DFT results

In the lab, HfGeO4 (I41/a) shows a volume of 10.34 Å³/atom (diffraction). Calculations on HfGeO4 [I41/a] with GGA-PBEsol yield a volume of 10.3 Å^3/atom. With DFT-LDA, we obtain for a 2D form of BiSbSTe2 [R3m] (2 layers thick) (remark: doubtful) a CBM depth below vacuum of 4.07 eV.